Ti8C5 (titanium carbide) (R-3m, rhombohedral) was studied in DFT-PBEsol, where its volume equals 12.1 A^3/atom.
wurtzite InP was studied in DFT-PBE, where its density equals 4.581 g/cm3, its mean nearest-neighbour (NN) spacing equals 2.577 Å, its lattice constant a equals 4.206 Å, its unit cell dimension c equals 6.901 Å and its mean distance d_avg of the 4 nearest atoms from the P site equals 2.580 Å. As measured, InP (F-43m) has a density of 4.79 g/cm³ (300 K). As measured, InP (P63mc) has a = 4.142, c = 6.801 Å (nanostructure, X-ray diffraction).